Simulation summary

formula & space group & system & measured & theory & remark & computed band gap [eV] \\
\hline
WIr3(001) surface & Pmmn, no. 59 & 9.6 Å film & - & r2SCAN+SOC & - & 0.00 \\
Zr2AgIn & P4/mmm, no. 123 & - & - & HSE06 & - & 0.00 \\
NbRuRhAl(110) surface & P4mm, no. 99 & 4.2 Å film & - & r2SCAN & - & 0.00 \\
Ir2Rh(100) surface & I4/mmm, no. 139 & 4.0 Å film & - & EV93 & - & 0.00 \\
Mg3Zr2 & R-3m & (10-11) surface, 11.0 Å film & - & HSE12s & - & 0.00 \\
Ca2RhZn3 & - & (10-10) film, about 9 Å thick (on the ordered crystal's own axes), with Sr for the outermost Ca & - & HSE06 & - & 0.00 \\
Hf2Zr10AlGaSb4 & Imm2 & - & - & HSE06 & - & 0.00 \\
Sc8Ta(001) surface & I4/mmm, no. 139 & 6.7 Å film & - & HSE06 & - & 0.00 \\
ordered HfS0.5Se1.5 & P21/m, no. 11 & - & HfS0.5Se1.5 (alloy, P-3m1): band gap 1.35 eV (300 K, optical absorption edge) & r2SCAN+D3(BJ) & - & 0.91 \\
Ta5Ni8 & R-3m & - & - & vdW-DF3-opt2 & - & 0.00 \\
FeCo6Ni5(001) surface & Immm, no. 71 & 10.3 Å film & - & PBEsol & - & 0.00 \\
SrMgSe2 & R-3m & (11-20) surface, 10.3 Å film & - & LDA & - & 1.33 \\
RhNi3(100) surface & I4/mmm, no. 139 & 5.3 Å film & - & HSEsol & - & 0.00 \\
Rb6Tl3As2P & C2, no. 5 & - & - & HSE06 & - & 0.70 \\
ZrTiCoNiGe2 & Pm & - & - & HSE06 & - & 0.00 \\
Ti4S6TeSe & Cm, no. 8 & - & - & mBEEF & - & 0.00 \\
SrZn2F6 & P-31m, no. 162 & - & - & r2SCAN & - & 5.37 \\
ordered GeSe0.5Te0.5(11-20) surface & R3m, no. 160 & 4.1 Å film & - & HSE06 & - & 1.41 \\
Hf3NbO & R-3m & - & - & r2SCAN & - & 0.00 \\
LaRu2Sb2 & - & (101) film, about 8 Å thick (on the ordered crystal's own axes), with P for the outermost Sb & - & PBEsol & - & 0.00 \\
ZrW2Cr3N6 & P312 & - & - & HSE06 & doubtful & 0.00 \\
Ni2Se3(0001) surface & R-3c, no. 167 & 7.8 Å film & - & r2SCAN & - & 0.00 \\
bcc gold(311) surface & - & 6.4 Å film & bulk Au (Fm-3m): band gap 0 eV (a metal, no gap) & HSE06 & - & 0.00 \\
MoNi2Zn(110) surface & P4/mmm, no. 123 & 5.6 Å film & - & HSE06 & - & 0.00 \\
dilanthanum trisulfide(010) surface & C2/m, no. 12 & 12.6 Å film & bulk La2S3 (phase not stated): band gap 2.7 eV & HISS & - & 3.57 \\
Pb2Sn2S3Se & R-3m, no. 166 & - & - & HISS & - & 0.36 \\
Rb2PdF6 & Fm-3m, no. 225 & - & - & sX-LDA & - & 5.26 \\
NaFeGe2O6(001) surface & C2/c, no. 15 & 5.3 Å film & - & PBEsol+DMFT & not the ground state & 3.77 \\
Mg6Ga2N(111) surface & Fm-3m, no. 225 & 5.0 Å film & - & HSE06 & - & 0.00 \\
Sr & Im-3m & (111) surface, 5.4 Å film & bulk Sr (phase not stated): band gap 0 eV (metallic, no gap) & PBEsol+D3(BJ) & - & 0.00 \\
Mg2Cd2S3Se(010) surface & Cm, no. 8 & 4.1 Å film & - & sX-LDA & - & 3.36 \\
calcium subnitride & - & (11-20) thin film, about 7 Å thick, with Sr for the outermost Ca & - & rev-vdW-DF2 & - & 0.00 \\